formula; symmetry; system; theory; remark; result; observed
Ti2Ni2Sn; P42/mnm; -; DFT (r2SCAN); -; formation enthalpy -0.50 eV atom⁻¹; -
AuGeTe; Pca21; -; r2SCAN+rVV10; -; volume per atom 23.2 Å^3/atom; -
Pd8Ga2Te(20-1) surface; C2/m; -; PET-MAD, on structures that it relaxed and DFT didn't; on (20−1), nearest to Pd; "ΔE‡(H2* dissociation, MLIP//MLIP) 0.07 eV; H2 dissociation TS energy from a machine-learning potential on structures it optimized -0.08 eV; dissociative adsorption energy of H2 with fragments on neighboring sites, relaxed and evaluated with a machine-learned potential -0.28 eV"; -
MgC2; P42/mnm; -; hybrid DFT (HSE06); -; volume per atom 12.7 Å^3/atom; -
Li2Cu3Ga(10-11) surface; R-3m; -; DFT-PBEsol; -; surface energy per unit area 1.17 J/m²; -
InSbTe3; P21/m; -; r2SCAN+rVV10; -; formation enthalpy -0.23 eV atom⁻¹; -
GaAl31C16Se8S8; P1; -; r2SCANh; -; calculated energy band gap 2.40 eV; -
Au3Bi5Sb; P31m; -; DFT (r2SCAN); -; total magnetic moment per atom 0.00 μ_B/atom; -
karrooite (MgTi2O5); Cmcm; -; DFT (r2SCAN); -; volume per atom 11.3 Å^3/atom; volume 11.37 Å³/atom (diffraction)
Sc5Pd2Bi(114) surface; I4/mcm; -; DFT (r2SCAN); -; surface energy per unit area 1.17 J/m²; -
tetragonal MnV2O4; I41/amd; neutral v_O, O-rich conditions; DFT (r2SCAN); -; formation enthalpy 5.46 eV; -
Y4TlS2; Cmcm; (131) surface; r2SCAN+rVV10; -; surface energy per unit area 1.17 J/m²; -
MgHg2CdS4; I-42m; -; the study of doping limits (r2SCAN+rVV10, against HSE06's band edges); -; "depth of the n-type pinning level below the bottom of the conduction band -0.30 eV; p-type Fermi level limit above Ev 0.35 eV; doping limit (lesser of n-type and p-type) -0.30 eV"; -
NaNbO2; P63/mmc; no spin; r2SCAN+rVV10; -; volume per atom 10.8 Å^3/atom; NaNbO2 (P63/mmc): volume 11.01 Å³/atom (diffraction)
C15 HfW2(111) surface; -; sites: 2; RPA, on RPBE's structures; -; RPA adsorption energy of CO -2.17 eV; -
Li2B; Cmcm; -; DFT (r2SCAN); -; "volumetric mass density 1.01 g/cm³; energy relative to competing phases 31 meV/atom; energy of cohesion 3.25 eV atom⁻¹; total DOS at the Fermi energy 0.27 per eV per atom"; -